Computed values

[r²SCAN] MgZnTiO4 in #8: V/N = 11.7 A^3/atom
[HSE06] MgZrZn in #129: V/N = 19.8 A^3/atom
[HSE06] CuGaO2 (copper(I) gallium oxide) in #33, (010) in-plane biaxial strain of -0.8%: V/N = 11.9 A^3/atom [experiment: unstrained CuGaO2 (Pna21): volume 11.90 Å³/atom (293 K, diffraction)]
[GFN1-xTB (tight binding)] Ga4Al4P5As3 in #25, at 2 GPa: V/N = 21.5 A^3/atom
[r²SCAN] In4NP3 in #156: V/N = 23.1 A^3/atom
[PBEsol+D3] Ca2Sr2SiGe in #115, at 1.5 GPa: V/N = 31.0 A^3/atom
[r²SCAN] AgAu6In2 in #12: V/N = 18.3 A^3/atom
[r²SCAN] NpRh2Si2 in #139: V/N = 16.7 A^3/atom
[PET-OMat-S (machine-learned potential)] Ti2Nb2C3 in R-3m: V/N = 12.2 A^3/atom
[PET-MAD-S 1.6 (machine-learned potential)] SnGeSe2 in #12, uniaxial [0001] strain of +2%: V/N = 25.0 A^3/atom
[GFN1-xTB (tight binding)] Cu6Sn in #166: V/N = 14.1 A^3/atom
[PBEsol] Ti2MoAl in #123: V/N = 15.7 A^3/atom
[PBEsol] YNiPb2 in #63: V/N = 23.5 A^3/atom
[HSE06+D3] CHF3 in P63, at 3 GPa: V/N = 10.0 A^3/atom
[PBEsol] YSb2O4Cl in #123: V/N = 15.2 A^3/atom
[TM] NiAs-type platinum monobismuthide in #194: V/N = 22.6 A^3/atom [experiment: volume 22.13 Å³/atom (diffraction)]
[PBEsol] As4Te3 in R-3m, -0.8% biaxial strain in the (0001) plane: V/N = 24.7 A^3/atom
[HSE06] V5AlC2 in #71: V/N = 11.2 A^3/atom
[PBEsol] EuIn2 in Imma: V/N = 26.7 A^3/atom [experiment: EuIn2 (P63/mmc): volume 28.11 Å³/atom (diffraction)]
[r2SCAN+D3(BJ)] CI4 in C2/c: V/N = 38.5 A^3/atom
[LDA] γ′-trinickel aluminide (remark: doubtful): V/N = 10.6 A^3/atom
[r2SCAN+rVV10] Zr6CrSb2 in #189: V/N = 21.3 A^3/atom
[rigid-ion Morse (force field)] MgZnO2 in #156, uniaxial [11-20] strain of +1.5%: V/N = 11.9 A^3/atom
[r²SCAN] BeCo2Si in P4/mmm: V/N = 9.4 A^3/atom
[PBEsol] ScZrNO2 in I212121: V/N = 12.3 A^3/atom
[PBEsol] Cu3IrCd8 in #221: V/N = 19.8 A^3/atom
[vdW-DF-C09] 2H delafossite copper aluminum dioxide, uniaxial [11-20] strain of +2.4%: V/N = 10.1 A^3/atom [experiment: unstrained CuAlO2 (P63/mmc): volume 9.99 Å³/atom (diffraction)]
[r²SCAN] RbCuF6 in #148: V/N = 14.4 A^3/atom
[rVV10] GeH3Cl in Cmc21: V/N = 15.5 A^3/atom
[SevenNet-l3i5 (machine-learned potential)] V4CrCo3 in #123, (001) in-plane biaxial strain of -1%: V/N = 12.1 A^3/atom
[HSE06] CeNiAlSi3 in #63 (remark: doubtful: it relaxed to a cell whose proportions differ from the given one's by over 8%): V/N = 16.3 A^3/atom
[r²SCAN] AlWTiHf2N5 in Imm2, +1% uniaxial strain along [010]: V/N = 10.3 A^3/atom